- RbAlSiO₄ (P6₃), +1.5% uniaxial strain along [11-20]: HSE06@PBE calculated lowest direct bandgap 6.216 eV
- Ga2TeSe (R3m): r2SCAN+D3(BJ) calculated lowest direct bandgap 0.892 eV [measured: GaTe0.5Se0.5 (alloy, monoclinic, C2/m): band gap 1.8 eV (nanostructure, photoluminescence)]
- MgCdS₂ (P4/mmm): revTPSS calculated lowest direct bandgap 1.645 eV
- InGaB₂N₄ (Pm): LDA calculated lowest direct bandgap 0.775 eV
- In₅Ga₃Se₆S₂ (P3m1), +1.6% uniaxial strain along [0001]: HSE06@PBE calculated lowest direct bandgap 1.279 eV
- Mg₂PCl (R3m): GW (G0W0 from PBE) calculated lowest direct bandgap 1.123 eV
- CdZn₂SSe₂ (P3m1), at 1.5 GPa: vdW-DF-cx calculated lowest direct bandgap 1.158 eV
- griceite (LiF), at 5 GPa: GW (G0W0 from PBE) calculated lowest direct bandgap 14.46 eV [measured: LiF (Fm-3m) at ambient pressure: band gap 13.7 eV (single crystal, direct)]
- AuBiSSe (R3m), at 3 GPa: revPBE calculated lowest direct bandgap 1.500 eV
- Cd₃ZnSe₄ (Cm), -1% biaxial strain in the (010) plane: GLLB-SC calculated lowest direct bandgap 1.630 eV
- Ag₃LiS₂ (Ibam): PBEsol calculated lowest direct bandgap 1.389 eV
- GaAlAsSb (P3m1): GW (G0W0 from PBE) calculated lowest direct bandgap 0.730 eV
- NbS₂Cl₂ (C2/m), -2.4% uniaxial strain along [100], other dimensions held: HSE06@PBE calculated lowest direct bandgap 2.341 eV
- Li₄Cl₃Br (C2/m): GW (G0W0 from PBEsol) calculated lowest direct bandgap 8.020 eV
- In₂AlAs₂Sb (Imm2), -1% uniaxial strain along [001]: PBEsol (remark: doubtful: the gap is so narrow that the bands may be crossed or inverted) calculated lowest direct bandgap 0.039 eV
- Cu₂InGaO₄ (Pnnm), +2% biaxial strain in the (100) plane, other dimensions held: BLYP (remark: doubtful: the gap is so narrow that the bands may be crossed or inverted) calculated lowest direct bandgap 0.064 eV
- YScGaN₃ (P3m1): PBE0 calculated lowest direct bandgap 3.702 eV
- Mg2CdZnTe4 (P3m1): BLYP+D3(BJ) calculated lowest direct bandgap 1.254 eV
- B1 PbTe: PBE0 calculated lowest direct bandgap 1.738 eV [measured: smallest direct gap 0.32 eV (rocksalt, 300 K, direct)]
- Pb₂SbTaO₆ (Amm2): PBE0@PBE calculated lowest direct bandgap 2.307 eV
- La2MgSnO6 (P4/mmm): PBEsol+D3(BJ) calculated lowest direct bandgap 3.002 eV
- MgCd₂SeTe₂ (P3m1): HSE06 calculated lowest direct bandgap 1.328 eV
- Hf₂ZrS₆ (R3̄), +2.25% biaxial strain in the (0001) plane, other dimensions held: PBE0@PBE calculated lowest direct bandgap 3.256 eV
- SnGeO₄ (P2/c): SCAN calculated lowest direct bandgap 1.712 eV